DFT results

Within r2SCAN, quasi-harmonic to first order, Sc3TiO6 (space group Ia-3) is found to have a mean linear thermal expansion at 300 K by r2SCAN of 7.4 10⁻⁶/K, a mean linear thermal expansion from 300 to 1000 K by r2SCAN of 8.9 10⁻⁶/K, a mean Grüneisen parameter at 300 K by r2SCAN of 1.51 and a thermal pressure coefficient at 300 K by r2SCAN of 4.07 MPa/K.
Within r2SCAN, quasi-harmonic to first order, Sc3MgRu2 (space group P4/mmm) is found to have a mean linear thermal expansion at 300 K by r2SCAN of 9.7 10⁻⁶/K, a mean linear thermal expansion from 300 to 1000 K by r2SCAN of 10.2 10⁻⁶/K, a mean Grüneisen parameter at 300 K by r2SCAN of 1.10, a thermal pressure coefficient at 300 K by r2SCAN of 2.27 MPa/K, a thermal expansion along a at 300 K by r2SCAN of 7.1 10⁻⁶/K and a thermal expansion along b at 300 K by r2SCAN of 7.1 10⁻⁶/K.
Within r2SCAN, quasi-harmonic to first order, orthorhombic LaInO3 (space group Pnma) is found to have a mean linear thermal expansion at 300 K by r2SCAN of 7.8 10⁻⁶/K, a mean linear thermal expansion from 300 to 1000 K by r2SCAN of 8.9 10⁻⁶/K, a mean Grüneisen parameter at 300 K by r2SCAN of 1.48 and a thermal pressure coefficient at 300 K by r2SCAN of 3.63 MPa/K. As measured, it has a linear thermal expansion coefficient of 8.4 10⁻⁶/K (polycrystal, 300 to 1100 K, quartz dilatometer).
Within r2SCAN, quasi-harmonic to first order, Na3InO3 (space group P21/c) is found to have a mean linear thermal expansion at 300 K by r2SCAN of 19.4 10⁻⁶/K, a mean Grüneisen parameter at 300 K by r2SCAN of 1.24 and a thermal pressure coefficient at 300 K by r2SCAN of 2.94 MPa/K.
Within r2SCAN, quasi-harmonic to first order, MnP-type PtGe (space group Pnma) is found to have a mean linear thermal expansion at 300 K by r2SCAN of 11.8 10⁻⁶/K, a mean linear thermal expansion from 300 to 1000 K by r2SCAN of 12.2 10⁻⁶/K, a mean Grüneisen parameter at 300 K by r2SCAN of 2.29 and a thermal pressure coefficient at 300 K by r2SCAN of 5.54 MPa/K.
BaGe4O9 (space group P321) was studied in r2SCAN, quasi-harmonic to first order, where its mean linear thermal expansion at 300 K by r2SCAN equals 5.2 10⁻⁶/K, its mean linear thermal expansion from 300 to 1000 K by r2SCAN equals 6.4 10⁻⁶/K, its mean Grüneisen parameter at 300 K by r2SCAN equals 0.67 and its thermal pressure coefficient at 300 K by r2SCAN equals 1.50 MPa/K.
Within r2SCAN, quasi-harmonic to first order, Sc5Hf3N8 (space group R-3m) is found to have a mean linear thermal expansion at 300 K by r2SCAN of 6.8 10⁻⁶/K, a mean linear thermal expansion from 300 to 1000 K by r2SCAN of 8.1 10⁻⁶/K, a mean Grüneisen parameter at 300 K by r2SCAN of 1.69 and a thermal pressure coefficient at 300 K by r2SCAN of 4.69 MPa/K.
Ti3SiN (space group Cmcm) was studied in r2SCAN, quasi-harmonic to first order, where its mean linear thermal expansion at 300 K by r2SCAN equals 7.1 10⁻⁶/K, its mean linear thermal expansion from 300 to 1000 K by r2SCAN equals 8.4 10⁻⁶/K, its mean Grüneisen parameter at 300 K by r2SCAN equals 1.50 and its thermal pressure coefficient at 300 K by r2SCAN equals 3.89 MPa/K.
Within r2SCAN+rVV10, quasi-harmonic to first order, ordered Sn0.75Ge0.25Te (space group R3m) is found to have a mean linear thermal expansion at 300 K by r2SCAN of 14.7 10⁻⁶/K, a mean linear thermal expansion from 300 to 1000 K by r2SCAN of 14.9 10⁻⁶/K, a mean Grüneisen parameter at 300 K by r2SCAN of 1.20 and a thermal pressure coefficient at 300 K by r2SCAN of 1.56 MPa/K.
HfTiN2 (space group R-3m) was studied in r2SCAN+rVV10, quasi-harmonic to first order, where its mean linear thermal expansion at 300 K by r2SCAN equals 6.7 10⁻⁶/K, its mean linear thermal expansion from 300 to 1000 K by r2SCAN equals 8.0 10⁻⁶/K, its mean Grüneisen parameter at 300 K by r2SCAN equals 1.79 and its thermal pressure coefficient at 300 K by r2SCAN equals 5.47 MPa/K.
La2AlSb4 (space group P-4m2) was studied in r2SCAN+rVV10, quasi-harmonic to first order, where its mean linear thermal expansion at 300 K by r2SCAN equals 10.6 10⁻⁶/K, its mean linear thermal expansion from 300 to 1000 K by r2SCAN equals 11.0 10⁻⁶/K, its mean Grüneisen parameter at 300 K by r2SCAN equals 1.33 and its thermal pressure coefficient at 300 K by r2SCAN equals 1.82 MPa/K.
V3B2 (space group P4/mbm) was studied in r2SCAN, quasi-harmonic to first order, where its mean linear thermal expansion at 300 K by r2SCAN equals 5.3 10⁻⁶/K, its mean linear thermal expansion from 300 to 1000 K by r2SCAN equals 6.8 10⁻⁶/K, its mean Grüneisen parameter at 300 K by r2SCAN equals 1.37 and its thermal pressure coefficient at 300 K by r2SCAN equals 4.20 MPa/K.
Ge2SiO6 (space group Ibam) was studied in r2SCAN, quasi-harmonic to first order, where its mean linear thermal expansion at 300 K by r2SCAN equals 1.0 10⁻⁶/K, its mean linear thermal expansion from 300 to 1000 K by r2SCAN equals 2.6 10⁻⁶/K, its mean Grüneisen parameter at 300 K by r2SCAN equals 0.05 and its thermal pressure coefficient at 300 K by r2SCAN equals 0.09 MPa/K.
Within r2SCAN, quasi-harmonic to first order, orthorhombic perovskite BiInO3 (space group Pna21) is found to have a mean linear thermal expansion at 300 K by r2SCAN of 9.8 10⁻⁶/K, a mean linear thermal expansion from 300 to 1000 K by r2SCAN of 10.4 10⁻⁶/K, a mean Grüneisen parameter at 300 K by r2SCAN of 1.16 and a thermal pressure coefficient at 300 K by r2SCAN of 2.84 MPa/K.
ZrNbN (space group P4/nmm) was studied in r2SCAN, quasi-harmonic to first order, where its mean linear thermal expansion at 300 K by r2SCAN equals 5.5 10⁻⁶/K, its mean linear thermal expansion from 300 to 1000 K by r2SCAN equals 6.2 10⁻⁶/K, its mean Grüneisen parameter at 300 K by r2SCAN equals 1.37 and its thermal pressure coefficient at 300 K by r2SCAN equals 3.35 MPa/K.
ZrPtSi (space group Pnma) was studied in r2SCAN, quasi-harmonic to first order, where its mean linear thermal expansion at 300 K by r2SCAN equals 8.1 10⁻⁶/K, its mean linear thermal expansion from 300 to 1000 K by r2SCAN equals 8.7 10⁻⁶/K, its mean Grüneisen parameter at 300 K by r2SCAN equals 2.04 and its thermal pressure coefficient at 300 K by r2SCAN equals 4.70 MPa/K.
Sr3Ga3N5 (space group P-1) was studied in r2SCAN, quasi-harmonic to first order, where its mean linear thermal expansion at 300 K by r2SCAN equals 8.4 10⁻⁶/K, its mean linear thermal expansion from 300 to 1000 K by r2SCAN equals 9.7 10⁻⁶/K, its mean Grüneisen parameter at 300 K by r2SCAN equals 1.15 and its thermal pressure coefficient at 300 K by r2SCAN equals 2.51 MPa/K.
Zr2AlSi (space group Amm2) was studied in r2SCAN, quasi-harmonic to first order, where its mean linear thermal expansion at 300 K by r2SCAN equals 7.3 10⁻⁶/K, its mean linear thermal expansion from 300 to 1000 K by r2SCAN equals 8.0 10⁻⁶/K, its mean Grüneisen parameter at 300 K by r2SCAN equals 1.39, its thermal pressure coefficient at 300 K by r2SCAN equals 2.75 MPa/K, its thermal expansion along a at 300 K by r2SCAN equals 6.4 10⁻⁶/K and its thermal expansion along b at 300 K by r2SCAN equals 7.2 10⁻⁶/K.
Within r2SCAN, quasi-harmonic to first order, Zn2SiO4-III (space group Pnma) is found to have a mean linear thermal expansion at 300 K by r2SCAN of 2.3 10⁻⁶/K, a mean linear thermal expansion from 300 to 1000 K by r2SCAN of 3.7 10⁻⁶/K, a mean Grüneisen parameter at 300 K by r2SCAN of 0.26 and a thermal pressure coefficient at 300 K by r2SCAN of 0.60 MPa/K. Measurements on Zn2SiO4 (willemite, R-3) find a linear thermal expansion coefficient of 0.8 10⁻⁶/K (300 K, average over axes) and a Grüneisen parameter of 0.52 (high-temperature limit, thermal expansion).
Within r2SCAN, quasi-harmonic to first order, YZrNi8B2 (space group P6/mmm) is found to have a mean linear thermal expansion at 300 K by r2SCAN of 9.7 10⁻⁶/K, a mean linear thermal expansion from 300 to 1000 K by r2SCAN of 10.7 10⁻⁶/K, a mean Grüneisen parameter at 300 K by r2SCAN of 1.73 and a thermal pressure coefficient at 300 K by r2SCAN of 5.35 MPa/K.
Cu4Si (space group I4/m) was studied in r2SCAN, quasi-harmonic to first order, where its mean linear thermal expansion at 300 K by r2SCAN equals 16.4 10⁻⁶/K, its mean linear thermal expansion from 300 to 1000 K by r2SCAN equals 17.2 10⁻⁶/K, its mean Grüneisen parameter at 300 K by r2SCAN equals 2.33 and its thermal pressure coefficient at 300 K by r2SCAN equals 7.82 MPa/K.
Ir3Si2 (space group P-3m1) was studied in r2SCAN, quasi-harmonic to first order, where its mean linear thermal expansion at 300 K by r2SCAN equals 7.2 10⁻⁶/K, its mean linear thermal expansion from 300 to 1000 K by r2SCAN equals 7.7 10⁻⁶/K, its mean Grüneisen parameter at 300 K by r2SCAN equals 2.08 and its thermal pressure coefficient at 300 K by r2SCAN equals 5.45 MPa/K. When Ir3Si2 (P63/mmc) is measured, the linear thermal expansion coefficient is 8.33 10⁻⁶/K (powder, 298 to 1373 K, high-temperature X-ray diffraction).
Sr5La5CuNi4O20 (space group P1) was studied in r2SCAN, quasi-harmonic to first order, where its mean linear thermal expansion at 300 K by r2SCAN equals 11.6 10⁻⁶/K, its mean linear thermal expansion from 300 to 1000 K by r2SCAN equals 12.9 10⁻⁶/K, its mean Grüneisen parameter at 300 K by r2SCAN equals 1.88 and its thermal pressure coefficient at 300 K by r2SCAN equals 5.07 MPa/K.
GdNiIn5 (space group P4/mmm) was studied in r2SCAN, quasi-harmonic to first order, where its mean linear thermal expansion at 300 K by r2SCAN equals 16.5 10⁻⁶/K, its mean linear thermal expansion from 300 to 1000 K by r2SCAN equals 17.0 10⁻⁶/K, its mean Grüneisen parameter at 300 K by r2SCAN equals 1.89 and its thermal pressure coefficient at 300 K by r2SCAN equals 3.42 MPa/K.
Ti2PtN (space group Cmcm) was studied in r2SCAN, quasi-harmonic to first order, where its mean linear thermal expansion at 300 K by r2SCAN equals 7.5 10⁻⁶/K, its mean linear thermal expansion from 300 to 1000 K by r2SCAN equals 8.4 10⁻⁶/K, its mean Grüneisen parameter at 300 K by r2SCAN equals 1.84 and its thermal pressure coefficient at 300 K by r2SCAN equals 5.02 MPa/K.
stannite Cu2BeSnS4 was studied in r2SCAN, quasi-harmonic to first order, where its mean linear thermal expansion at 300 K by r2SCAN equals 9.6 10⁻⁶/K, its mean linear thermal expansion from 300 to 1000 K by r2SCAN equals 10.9 10⁻⁶/K, its mean Grüneisen parameter at 300 K by r2SCAN equals 1.18 and its thermal pressure coefficient at 300 K by r2SCAN equals 2.32 MPa/K.
Ag2CdGeS4 (space group Pmn21) was studied in r2SCAN, quasi-harmonic to first order, where its mean linear thermal expansion at 300 K by r2SCAN equals 6.9 10⁻⁶/K, its mean linear thermal expansion from 300 to 1000 K by r2SCAN equals 7.6 10⁻⁶/K, its mean Grüneisen parameter at 300 K by r2SCAN equals 0.72 and its thermal pressure coefficient at 300 K by r2SCAN equals 1.18 MPa/K.
Within r2SCAN, quasi-harmonic to first order, CaFe2O4-type SrY2O4 is found to have a mean linear thermal expansion at 300 K by r2SCAN of 10.3 10⁻⁶/K, a mean linear thermal expansion from 300 to 1000 K by r2SCAN of 11.3 10⁻⁶/K, a mean Grüneisen parameter at 300 K by r2SCAN of 1.52 and a thermal pressure coefficient at 300 K by r2SCAN of 3.59 MPa/K. In experiments on it, the linear thermal expansion coefficient is 10.7 10⁻⁶/K (CaFe2O4 type, orthorhombic, ceramic, 300 to 1773 K, differential dilatometer).
Ag16InB15Se32 (space group I-4) was studied in r2SCAN, quasi-harmonic to first order, where its mean linear thermal expansion at 300 K by r2SCAN equals 7.0 10⁻⁶/K, its mean linear thermal expansion from 300 to 1000 K by r2SCAN equals 8.1 10⁻⁶/K, its mean Grüneisen parameter at 300 K by r2SCAN equals 0.81 and its thermal pressure coefficient at 300 K by r2SCAN equals 1.49 MPa/K.
LiTi4N5 (space group I4/m) was studied in r2SCAN, quasi-harmonic to first order, where its mean linear thermal expansion at 300 K by r2SCAN equals 9.1 10⁻⁶/K, its mean linear thermal expansion from 300 to 1000 K by r2SCAN equals 11.0 10⁻⁶/K, its mean Grüneisen parameter at 300 K by r2SCAN equals 2.11 and its thermal pressure coefficient at 300 K by r2SCAN equals 6.87 MPa/K.
Within r2SCAN, quasi-harmonic to first order, Th (space group Fm-3m) is found to have a mean linear thermal expansion at 300 K by r2SCAN of 12.0 10⁻⁶/K, a mean linear thermal expansion from 300 to 1000 K by r2SCAN of 12.6 10⁻⁶/K, a mean Grüneisen parameter at 300 K by r2SCAN of 1.47 and a thermal pressure coefficient at 300 K by r2SCAN of 1.94 MPa/K. When it is measured, the linear thermal expansion coefficient is 11.2 10⁻⁶/K (273 to 373 K) and the Grüneisen parameter is 1.12.
Within r2SCAN+rVV10, quasi-harmonic to first order, Y5BiTe5 (space group C2/m) is found to have a mean linear thermal expansion at 300 K by r2SCAN of 10.8 10⁻⁶/K, a mean linear thermal expansion from 300 to 1000 K by r2SCAN of 11.2 10⁻⁶/K, a mean Grüneisen parameter at 300 K by r2SCAN of 1.30 and a thermal pressure coefficient at 300 K by r2SCAN of 1.67 MPa/K.